Simulation summary

When a neutral rhodium antisite on the titanium site (Rh_Ti) in TiIrRhGa (space group I-4m2, #119) (32-atom cell) is calculated with HSE06, the density of states within about 0.4 eV of the Fermi level is 0.235 states/eV per atom. When AgSbS2 (space group P2/c, #13) is calculated with r2SCAN, the calculated smallest direct gap is 0.878 eV. Measurements on AgSbS2 (miargyrite, monoclinic, Cc) find a band gap of 1.72 eV (powder, diffuse reflectance spectroscopy). We ran PBEsol on Fe2CoNi (11-20) (space group R3m, #160) (6.2 Å film) and found that its largest spin moment on one atom is 2.938 μB. We ran PBEsol on Ti2Nb2C3 (001) (space group C2/m, #12) (15.8 Å film) and found that its surface energy is 2.71 J/m2. We ran optB88-vdW on a neutral missing selenium atom (v_Se) (site 4 of 5) in Be2Zn3Se5 (space group R3m, #160) (40-atom cell, from the pure elements) (remark: doubtful: it includes the strain energy of another functional's geometry) and found that its defect formation energy is 4.97 eV. We ran LDA on Sr2MnReSi2 (space group P-4m2, #115) and found that its density of states within about 0.4 eV of the Fermi level is 0.809 states/eV per atom, its spin polarisation near the Fermi level is -1.03 % and its largest spin moment on one atom is 2.501 μB. We ran PBEsol on a neutral missing germanium atom (v_Ge) in LaFeRuGe2 (space group I-4m2, #119) (25-atom cell, from the pure elements) (remark: doubtful: the cells may be in different spin or electronic states, so their differences needn't come from the stated change) and found that its defect formation energy is 2.93 eV. We ran r2SCAN+SOC on a tantalum substitutional on vanadium (Ta_V) in FrVN2 (space group Fd-3m, #227) (1 in 8) and found that its substitution energy is -0.65 eV. We ran rev-vdW-DF2 on Hf3C2 (space group C2/m, #12) and found that its density of states within about 0.4 eV of the Fermi level is 0.473 states/eV per atom. We ran PBEsol on FeGa2Se4 (space group I-42m, #121) and found that its volume is 23.3 Å³/atom. We ran MS2 on Ta2NbN3 (space group Amm2, #38) (remark: doubtful: the average over energy may be far from the value at the Fermi level itself, and can even change the other way) and found that its density of states within about 0.4 eV of the Fermi level is 0.067 states/eV per atom. We ran PBEsol on a palladium substitutional on nickel (Pd_Ni) in monoclinic NiWO4 (12.5% Pd) (remark: not the ground state) and found that its net spin moment of the cell is 12 μB and its largest spin moment on one atom is 1.508 μB. When N substituting for S (next to 3 Ge) in SnGe6S3Te4 (space group Cm) (1 in 6) is calculated with r2SCAN (remark: doubtful: it includes the strain energy of another functional's geometry), the substitution energy is 1.57 eV. We ran r2SCAN on a slab model of the (11-20) surface of PdSnSe2 (about 8 Å thick (on the ordered crystal's own axes), with Ge for the outermost Sn) and found that its work function is 4.81 eV. When Au5Ga2Pb2 (space group C2/m, #12) is calculated with PBEsol, the bulk modulus is 86 GPa. We ran r2SCAN on a nickel substitutional on palladium (Ni_Pd) (site 3 of 3) in Pt3Pd5 (space group R-3m, #166) (1 in 20) (remark: doubtful: the cells may be in different spin or electronic states, so their differences needn't come from the stated change) and found that its density of states within about 0.4 eV of the Fermi level is 1.306 states/eV per atom. We ran HSE06 on CaIrGaAl (11-20) (space group R3m, #160) (17.1 Å film) (remark: doubtful: it includes the strain energy of another functional's geometry) and found that its surface energy is 1.34 J/m2. When CaPd4Ge2 (001) (space group P42/mnm, #136) (3.9 Å film) is calculated with HSE06 (remark: doubtful), the work function is 4.28 eV. When a slab model of the (311) surface of Li2O (about 14 Å thick, with Na for the outermost Li) is calculated with r2SCAN, the electron affinity is 1.09 eV. We ran LDA on a neutral tantalum antisite on the lead site (Ta_Pb) in Pb2AlTaO6 (space group R-3, #148) (40-atom cell, from the pure elements) (remark: doubtful: it includes the strain energy of another functional's geometry) and found that its defect formation energy is 2.98 eV. We ran PBEsol on an oxygen substitutional on fluorine (O_F) (site 1 of 3) in CuSiF6 (space group P-1, #2) (16.7% O) (remark: doubtful) and found that its calculated widest gap near the Fermi level is 4.389 eV. When a neutral missing zinc atom (v_Zn) in MgAg5Zn2 (space group I4/mcm, #140) (32-atom cell, from the pure elements) is calculated with PET-OMat-S (machine-learned potential), the defect formation energy is 0.43 eV. When Sc2TeSe (space group R3m, #160) is calculated with HSE06, the density of states within about 0.4 eV of the Fermi level is 0.334 states/eV per atom. We ran PBEsol on SnSe3 (100) (space group P21/m, #11) (16.8 Å film) and found that its mean distance to the nearest neighbour is 2.500 Å, its distance between the film's outermost nuclei is 14.49 Å and its shortest distance between two atoms is 2.214 Å. We ran r2SCAN on KAsF6 (001) (space group C2/m, #12) (16.8 Å film) and found that its electron affinity is 3.54 eV. We ran r2SCAN on Ba2GeO2S2 (010) (space group P21/m, #11) (15.3 Å film) and found that its surface energy is 0.50 J/m2. We ran PET-OMAD-S (machine-learned potential) on Nb9Pd25Au2 (space group C2, #5) (far pair) and found that its interaction energy of the pair (negative for attraction) is 0.022 eV. We ran r2SCAN on a cadmium substitutional on palladium (Cd_Pd) in PdTl2 (space group I4/mcm, #140) (1 in 8) and found that its density of states within about 0.4 eV of the Fermi level is 0.421 states/eV per atom. We ran HSE06 on a neutral antimony self-interstitial (Sb_i) in LiMnSb (space group P4/nmm, #129) (24-atom cell) and found that its calculated gap between filled and empty levels is 0.000 eV and its largest spin moment on one atom is 4.335 μB. We ran HSE06 on BaUSi2O8 (space group Cmcm) and found that its calculated widest gap near the Fermi level is 4.676 eV and its calculated gap between filled and empty levels is 4.676 eV. We ran EAM (force field) on TaPt (space group P4/nmm, #129) (remark: doubtful: it relaxed to a cell whose proportions differ from the given one's by over 8%) and found that its lowest optical phonon at the zone centre (negative if imaginary) is 91.37 cm⁻¹. We ran optB88-vdW on a neutral missing tantalum atom (v_Ta) in TaTi5C4Si2 (space group P-3m1, #164) (48-atom cell) and found that its density of states within about 0.4 eV of the Fermi level is 0.315 states/eV per atom.